First-principles data

hybrid DFT (HSE06) run on ordered SnSe0.2S0.8 (space group No. 40) finished: calculated minimum direct band gap = 1.28 eV [experimental value: SnSe0.2S0.8 (alloy, orthorhombic, Pnma): smallest direct gap 1.2 eV (film, UV-Vis transmission)]
r2SCAN0 run on HoGeF7 (space group No. 14) (remark: 4f levels left out) finished: calculated minimum direct band gap = 10.31 eV